DFT results

crystal	space group	case	functional	remark	result	experiment
MgMoN2	P63/mmc	-	DFT-r2SCAN	-	shear modulus 202 GPa; Young's modulus 483 GPa	-
orthorhombic Ca2Ta2O7	Imma	(110) surface plane	DFT-r2SCAN	-	surface energy 1.1 J/m2	-
AlSbTe	Pnma	-	HSE06+D3	relaxed again to a c axis 7% shorter than its try's, with a line 92% as strong at 349 cm⁻¹	frequency of the strongest infrared line in HSE06 258 cm⁻¹	-
orthorhombic HfZrO	Cmmm	(021) surface plane	DFT-r2SCAN	-	surface energy 1.6 J/m2	-
orthorhombic ordered Ge0.625Si0.375SeS	P222	-	HSEsol, of the electrons alone, at long wavelengths	-	refractive index 1.938; birefringence 0.273	-
hexagonal Ir2Si3	P63/mmc	wavelength: 633, thickness: 10	DFT-r2SCAN	-	least plasma energy over polarisations 4.25 eV; ratio of the second-greatest to the greatest of the three principal plasma energies 1; reflectance at 633 nm 46 %; plasmonic quality −ε1/ε2 at 633 nm 0.03; lightness L* 72; redness a* -3	-
CsFe4Te4	Pmmm	-	DFT-r2SCAN	-	shear modulus 10 GPa; Young's modulus 26 GPa	-
tetragonal ScRu4Ge4	I4/mmm	-	DFT-r2SCAN	-	highest vibration at Γ, without the longitudinal shift 305 cm⁻¹; lowest optical vibration -36 cm⁻¹	-
tetragonal Ti2TlC	P4/nmm	-	DFT-r2SCAN	-	volume 16 Å³/atom	-
monoclinic ZnAlP2N5	Cm	(20-1) surface plane	DFT-r2SCAN	may be polar	surface energy 1.4 J/m2	-
tetragonal LiNiGe	P4/nmm	-	phonons alone in r2SCAN, at 300 K	-	mean free path of electrons at 300 K in r2SCAN 6.2 nm	-
hexagonal Sn3TaSe2	P63/mmc	-	rev-vdW-DF2	-	volume 25 Å³/atom	-
Ga2Se5	C2	temperature: 300	Boltzmann equation in PET-MAD, on a structure that the potential relaxed and DFT didn't	-	mean lattice thermal conductivity at 300 K by the Boltzmann equation in a learned potential 3.23 W/(m K); lattice thermal conductivity in its best direction at 300 K by the Boltzmann equation in a learned potential 7.48 W/(m K); lattice thermal conductivity in its worst direction at 300 K by the Boltzmann equation in a learned potential 0.37 W/(m K); ratio of the best direction's lattice thermal conductivity to the worst's at 300 K by the Boltzmann equation in a learned potential 20.15; mean lattice thermal conductivity with one isotope of each element at 300 K by the Boltzmann equation in a learned potential 3.28 W/(m K); mean width of the phonons, as a share of their frequency, at 300 K by the Boltzmann equation in a learned potential 1.79 %	-
tetragonal Pt3Te	I4/mmm	-	r2SCAN+D4	-	volume 19 Å³/atom	-
ZnSn2Cl6	P1	-	DFT-r2SCAN	-	shear modulus 5 GPa; Young's modulus 12 GPa	-
rhombohedral Bi6PoO12	R-3	-	DFT-r2SCAN	-	volume 16 Å³/atom	-
Mn4B6O13	I-43m	-	r2SCAN+U	-	volume 10 Å³/atom	-
rhombohedral Sr2Zr7O16	R-3	-	DFT-r2SCAN	-	net magnetic moment 0.0 μB/atom	-
trigonal MgAlPS	P3m1	temperature: 300	DFT-HSE06	-	lattice thermal conductivity along c at 300 K by the Boltzmann equation in HSE06 30.76 W/(m K)	-
orthorhombic PbNb2O6	Amm2	-	r2SCAN+rVV10	-	volume 14 Å³/atom	PbNb2O6 (R3m): volume 13.62 Å³/atom (diffraction)
tetragonal ordered Zr0.75Ti0.25O2	I-42m	-	DFT-r2SCAN	-	static dielectric constant 38	-
La3Rh6Sb5	Pmmn	-	DFT-r2SCAN	-	net magnetic moment 0.0 μB/atom	-
orthorhombic TiPo2O6	Aea2	-	DFT-HSE06	-	electronic permittivity 5.69; lowest optical vibration at Γ 60 cm⁻¹; highest vibration at Γ, with the longitudinal shift 783 cm⁻¹	-
orthorhombic SrCaMgPd2	Pnma	-	phonons alone in r2SCAN, at 300 K	-	mean free path of electrons at 300 K in r2SCAN 9.2 nm	-
TiNiPd2	P4/mmm	-	DFT-r2SCAN	-	spin polarisation of the current, negative for the minority spin 0.00 %; lowest plasma frequency of any direction 2.59 eV; highest plasma frequency of any direction 2.66 eV; resistivity times mean free path 33.6 10⁻¹⁶ Ω m²; resistivity times mean free path, along the best axis 33.1 10⁻¹⁶ Ω m²; resistivity times mean free path, along the worst axis 33.8 10⁻¹⁶ Ω m²	-
hexagonal PaOs3B	P63/mmc	-	r2SCAN+rVV10	-	volume 15 Å³/atom	-
monoclinic Y4ZrRuRhN	Cc	(100) surface plane	DFT-r2SCAN	-	surface energy 1.3 J/m2	-
trigonal Ta2VMn3	P-3m1	(0001) surface plane, NM calculation	DFT-r2SCAN	-	work function 3.8 eV	-
trigonal Na2ThAs2	P-3m1	-	HSE06 with spin-orbit coupling where it matters, at 300 K	-	density-of-states mass of the holes in HSE06 1.12 mₑ	-
rhombohedral V3Fe5CuGe	R3m	-	DFT-r2SCAN	-	bulk modulus 140 GPa	-
ZnAs2	C2/c	-	DFT-r2SCAN	-	formation energy -0.2 eV/atom	ZnAs2 (P21/c): formation enthalpy -73.61 kJ/mol (emf of a molten-salt cell)
CaMg5Ta2O2N6	Imm2	-	DFT-r2SCAN	-	density 6.24 g/cm³; energy above competing phases 123 meV/atom; cohesive energy 5.45 eV/atom	-